DFT results

1. Pb2SrCl6 (space group I4/mmm): r2SCAN meta-GGA volume 33 Å³/atom
2. Nb3AsP2 (space group Cm), Cm order with 50% unlike pairs: PET-MAD-S 1.6 (machine-learned potential) volume 17 Å³/atom
3. ScAl3O6 (space group R3): MACE-MPA-0 (machine-learned potential) volume 9 Å³/atom
4. hcp Au (space group P6_3/mmc, #194): r2SCAN meta-GGA volume 18 Å³/atom; vs observed: volume 17.77 Å³/atom (diffraction)
5. CInN2 (space group P6_3/mmc, #194): DFT (PBEsol) volume 14 Å³/atom
6. AlAs2Ga3P2 (space group Cm, #8), uniaxial strain ∥ [001]: +0.75%: PET-OMat-S+D3(BJ) (machine-learned potential) volume 22 Å³/atom
7. barium tungsten oxide (Ba3WO6) (space group R-3, #148): CHGNet 0.3.0 (machine-learned potential) volume 19 Å³/atom
8. B3GaN2P2 (space group P3m1, #156): GFN1-xTB (tight binding) volume 11 Å³/atom
9. CoTiNi2Ge4 (space group Pm): PET-OMat-S (machine-learned potential) volume 15 Å³/atom
10. CaHLiO4Sn (space group P2_1, #4): MACE-MPA-0+D3(BJ) (machine-learned potential) volume 13 Å³/atom
11. scandium indium nitride (Sc4InN5) (space group R-3m, #166), (0001) plane strained biaxially by -1.6%: MACE-MPA-0 (machine-learned potential) volume 12 Å³/atom
12. tungsten carbide (W3C) (space group Pnma, #62), (010) plane strained biaxially by -2.4%: r2SCAN meta-GGA volume 13 Å³/atom
13. simple cubic Sn: optB86b-vdW volume 29 Å³/atom; vs observed: Sn (I41/amd): volume 27.05 Å³/atom (diffraction)
14. cesium telluride (Cs2Te) (space group P6_3/mmc, #194): DFT (PBEsol) volume 46 Å³/atom
15. AsAuCs2I6 (space group P4/mmm, #123): DFT (PBEsol) volume 38 Å³/atom
16. Ga2Na2Se3Te (space group R3m, #160): PBE+D3(BJ) volume 27 Å³/atom
17. titanium tantalum telluride (TiTaTe4) (space group P-3m1, #164), uniaxial strain ∥ [11-20]: -4.5%: PBE+D3(BJ) volume 25 Å³/atom
18. magnesium zinc sulfide (Mg3ZnS4) (space group P3m1, #156): DFT-LDA volume 21 Å³/atom
19. Cd3STe2 (space group I-4m2, #119): PW91 volume 32 Å³/atom
20. gallium aluminum nitride (GaAl2N3) (space group I-4m2, #119): PET-OMat-S (machine-learned potential) volume 11 Å³/atom
21. ZB AsGa, (110) plane strained biaxially by +2.4%: GFN1-xTB (tight binding) volume 25 Å³/atom; vs observed: unstrained AsGa (F-43m): volume 22.59 Å³/atom (diffraction)
22. CNNb2 (space group C2/m, #12): DFT-LDA volume 11 Å³/atom
23. CN4Ti5 (space group R-3m, #166), (0001) plane strained biaxially by +1%: DFT (PBEsol) volume 10 Å³/atom
24. TiCu2Al intermetallic (space group P4/mmm, #123): EAM (force field) volume 15 Å³/atom; vs observed: TiCu2Al (Fm-3m): volume 13.66 Å³/atom (diffraction)